Computed values

According to MACE-MPA-0 (machine-learned potential), indium monochloride (Cmcm) has an average volume per atom of 31.6 Å³/atom. As measured, InCl (P213) has a volume of 29.56 Å³/atom (diffraction).
According to EAM (force field), hcp gold has an average volume per atom of 17.0 Å³/atom. When Au (P63/mmc) is measured, the volume is 17.77 Å³/atom (diffraction).
At the GGA-PBE level, zinc-blende SnGe shows an average volume per atom of 30.5 Å³/atom.
According to GGA-PBEsol, lead zirconium oxide (Cmcm) has an average volume per atom of 13.9 Å³/atom. Experiment gives PbZrO3 (Pbam) a volume of 14.27 Å³/atom (100 K, diffraction).